{"formula": "Ag2 In1 Sn1", "sg": "P4/mmm", "case": "+3% equibiaxial strain in (001)", "xc": "revPBE", "theoretical band gap Eg [eV]": 0.00}
{"formula": "Ge2 Pd3 Pt1 Si2", "sg": "Pm", "xc": "r2SCAN", "V/N [Å³/atom]": 15.6}
{"formula": "In2SeS", "sg": "P-6m2", "case": "-0.5% uniaxial strain along [11-20]", "xc": "HSE06", "theoretical band gap Eg [eV]": 1.16}
{"formula": "luzonite Al0.25Ga0.75As", "sg": "P-43m", "xc": "MACE-MPA-0 (machine-learned potential)", "HV (empirical estimate) [GPa]": 5.081, "vL (polycrystal) [km s⁻¹]": 4.912, "polycrystalline transverse sound velocity [km s⁻¹]": 2.672, "ΘD (elastic) [K]": 309.4}
{"formula": "Ga1 In2 Te3", "sg": "P-3m1", "xc": "PET-OMAD-S (machine-learned potential)", "G_VRH [GPa]": 18.69, "Hill Young's modulus EH [GPa]": 49.49, "single-crystal elastic constant C11 [GPa]": 70.35, "single-crystal elastic constant C12 [GPa]": 32.58, "single-crystal elastic constant C13 [GPa]": 36.61, "single-crystal elastic constant C33 [GPa]": 68.83}
{"formula": "CrNbN2", "sg": "P3m1", "xc": "MACE-MPA-0 (machine-learned potential)", "formation energy [eV atom⁻¹]": -0.63}
{"formula": "As1 P1 Se2 Te1", "case": "two-dimensional structure, uniaxially strained in-plane by +1.5%, normal to a shortest lattice vector", "xc": "PBE", "E(ε) − E(0) [meV per atom]": 0.347, "in-plane uniaxial stress (+ tensile, − compressive) [N/m]": 0.233}
{"formula": "Ag1 Li1 Ni1 Te2", "sg": "C2/m", "xc": "PET-OMat-S (machine-learned potential)", "K0 [GPa]": 40}
{"formula": "MgCuZnO3", "sg": "P3m1", "case": "on the lattice of MgCdZnO3", "xc": "MACE-MPA-0 (machine-learned potential)", "G_VRH [GPa]": 37.96, "Hill Young's modulus EH [GPa]": 95.65, "single-crystal elastic constant C11 [GPa]": 138.1, "single-crystal elastic constant C12 [GPa]": 47.52, "single-crystal elastic constant C13 [GPa]": 25.62, "single-crystal elastic constant C33 [GPa]": 127.0}
{"formula": "Al2 C2 Fe3 Mo3", "sg": "P-4m2", "case": "P = 2 GPa", "xc": "PBE", "DOS within ~0.2 eV of EF [states/eV per atom]": 0.808, "spin polarization P close to the Fermi level [%]": -19.68, "highest spin moment of any atom [μ_B]": 1.686}
{"formula": "Hf2NbN3", "sg": "P-3m1", "xc": "PBEsol", "remark": "doubtful", "mean nearest-neighbor separation [Å]": 2.222, "average nearest-neighbor distance at the 6-coordinate Hf site [Å]": 2.235}
{"formula": "ordered Hf0.75Zr0.25N", "sg": "Cmmm", "xc": "PBE", "formation energy [eV atom⁻¹]": -1.76}
{"formula": "Nb1 O6 V2", "sg": "P-3m1", "case": "lattice fixed to that of NbZr2O6", "xc": "PBE", "spin polarization P close to the Fermi level [%]": 100}
{"formula": "cubic strontium titanium oxide", "xc": "PBEsol", "theoretical minimum vertical band gap [eV]": 2.134, "expt.": "smallest direct gap 3.85 eV (spectroscopic ellipsometry at room temperature)"}
{"formula": "Au7 Na1 O4", "sg": "C2/m", "xc": "PBE", "D_calc [g/cm^3]": 10.96, "mean nearest-neighbor separation [Å]": 2.066, "lattice constant a [Å]": 6.938, "b-axis length [Å]": 6.647, "cell parameter along the c axis [Å]": 9.639, "β angle of the conventional unit cell [°]": 92.82}
{"formula": "Mo2 S10 Sn2 Zr1", "sg": "P-3m1", "xc": "rVV10", "formation energy [eV atom⁻¹]": -0.74}
{"formula": "ordered Mg0.5Zn0.5Se", "sg": "P3m1", "xc": "SevenNet-0 (machine-learned potential)", "K0 [GPa]": 50}
{"formula": "Al1 In1 N4 Y2", "sg": "P-4m2", "case": "uniaxially strained by +1% along [100], zero transverse strain", "xc": "HSE06@PBE", "theoretical minimum vertical band gap [eV]": 1.780}
{"formula": "Ba2ZrPbO6", "sg": "P4/mmm", "xc": "PBEsol", "V/N [Å³/atom]": 15.2}
{"formula": "YLuTa2O8", "sg": "P2", "case": "+1.2% biaxial strain in the (010) plane", "xc": "r2SCAN", "V/N [Å³/atom]": 12.3}
{"formula": "ordered Sc0.75In0.25N", "sg": "Pmmm", "xc": "PBE", "V/N [Å³/atom]": 11.9}
{"formula": "zinc-blende CdTe", "sg": "F-43m", "case": "-2% biaxial strain in the (001) plane", "xc": "SevenNet-0 (machine-learned potential)", "lowest zone-center optical phonon frequency (negative if imaginary) [1/cm]": 128.8}
{"formula": "As1 Ga3 In1 Sb3", "sg": "P3m1", "xc": "AM05", "V/N [Å³/atom]": 29.1}
{"formula": "ordered Zr0.5Ti0.5N", "sg": "R-3m", "xc": "SevenNet-l3i5 (machine-learned potential)", "V/N [Å³/atom]": 11.0}
{"formula": "rock-salt InN", "sg": "Fm-3m", "xc": "revTPSS", "G_VRH [GPa]": 104.2, "Hill Young's modulus EH [GPa]": 261.5, "single-crystal elastic constant C11 [GPa]": 298.2, "single-crystal elastic constant C12 [GPa]": 117.7, "single-crystal elastic constant C44 [GPa]": 114.7, "isotropic Poisson ratio (VRH)": 0.255}
{"formula": "ScBi2TiO6", "sg": "R3", "xc": "SevenNet-l3i5 (machine-learned potential)", "V/N [Å³/atom]": 13.4}
{"formula": "As2 Ca1 Pd2", "sg": "I4/mmm", "case": "-1.5% equibiaxial strain in (001)", "xc": "PBEsol", "DOS within ~0.2 eV of EF [states/eV per atom]": 0.386, "E(ε) − E(0) [meV per atom]": 3.103, "average in-plane stress (tensile positive) [GPa]": -1.740}
{"formula": "C11b molybdenum digermanide", "case": "-1% equibiaxial strain in (001)", "xc": "LDA", "DOS within ~0.2 eV of EF [states/eV per atom]": 0.266, "Fermi velocity averaged over the Fermi surface [10⁵ m/s]": 4.126}
{"formula": "stannic sulfide", "sg": "I-42d", "case": "+2.4% shear deformation between [001] and [110]", "xc": "LDA", "mean nearest-neighbor separation [Å]": 2.398, "shortest Sn–neighbor distance in the first coordination shell [Å]": 2.397, "maximum first-shell Sn–neighbour separation r_max [Å]": 2.405}
{"formula": "Ga1 In1 O6 Sc2", "sg": "R3", "case": "-2.25% equibiaxial strain in (10-10)", "xc": "PBE", "E(ε) − E(0) [meV per atom]": 10.12, "average in-plane stress (tensile positive) [GPa]": -6.043}
{"formula": "Mo1 Pt1", "sg": "P4/mmm", "xc": "PBEsol", "V/N [Å³/atom]": 14.9}
{"formula": "Ga2 In1 Sb3", "sg": "Imm2", "xc": "revPBE+D3(BJ)", "theoretical band gap Eg [eV]": 0.00}